| Compound | Symmetry | Case | experiment | Functional | Remark | Result |
|---|---|---|---|---|---|---|
| HfMg2SiO6 | R3, rhombohedral | - | - | DFT-PBEsol | doubtful | hole effective mass (harmonic mean over directions) 2.749 mₑ |
| ReSSe | R3m, rhombohedral | in the WSSe lattice | unstrained ReSSe (alloy, P-1): optical gap 1.39 eV (exciton peak in optical absorption) | vdW-DF-cx | - | calculated energy gap 0.00 eV |
| In4PAs3 | R3m | +3% biaxial strain in the (0001) plane | - | LAK | - | energy relative to the unstrained structure 17.79 meV per atom; mean biaxial stress (tension positive) 3.303 GPa |
| VPtS4 | P2/m | - | - | RPBE | - | net magnetization 0.18 μ_B/atom |
| TaS2 | - | atomically thin sheet, ε_biax = -0.8% in plane | - | CHGNet 0.3.0 (machine-learned potential) | - | lowest zone-center optical phonon frequency (negative if imaginary) 148.4 cm⁻¹ |
| Ni3Cd2Ga | P4/mmm | - | - | MACE-MPA-0 (machine-learned potential) | - | volume 14.4 Å^3/atom |
| NiPt2Ge2 | Amm2, orthorhombic | - | - | MACE-MPA-0 (machine-learned potential) | without LO-TO splitting | highest-frequency Γ mode without LO–TO splitting 230 cm⁻¹ |
| rutile SnO2 | - | biaxially strained by +1.5% in the (110) plane, cell otherwise fixed | unstrained SnO2 (rutile, P42/mnm): highest zone-centre phonon 776 cm⁻¹ (single crystal, B2g, Raman) | DFT (LDA) | without LO-TO splitting | highest-frequency Γ mode without LO–TO splitting 714 cm⁻¹ |
| MoTiN2 | P-6, hexagonal | -1% strain applied along the [11-20] axis | - | DFT-r2SCAN | - | lattice parameter a 5.081 Å; lattice parameter c 5.672 Å; theoretical density 6.796 g/cc; ⟨d_NN⟩ 2.001 Å; smallest first-neighbour distance of titanium 1.942 Å; d_max from Ti to its first coordination shell 2.129 Å |
| AlTa3C2 | P63/mmc, hexagonal | - | a = 3.1, c = 19.2 Å (293 K, diffraction), density 12.2 g/cm³ (theoretical density from lattice parameters) | DFT-PBE | - | lattice parameter a 3.101 Å; lattice parameter c 19.26 Å; theoretical density 12.30 g/cc; ⟨d_NN⟩ 2.309 Å; smallest first-neighbour distance of aluminum 2.863 Å; d_max from Al to its first coordination shell 3.101 Å |
| H2TaNbO6 | C2/c | - | - | MACE-MPA-0 (machine-learned potential) | - | incompressibility 59 GPa |
| CuNi | Cmmm, orthorhombic | - | - | WC | - | volume 10.9 Å^3/atom |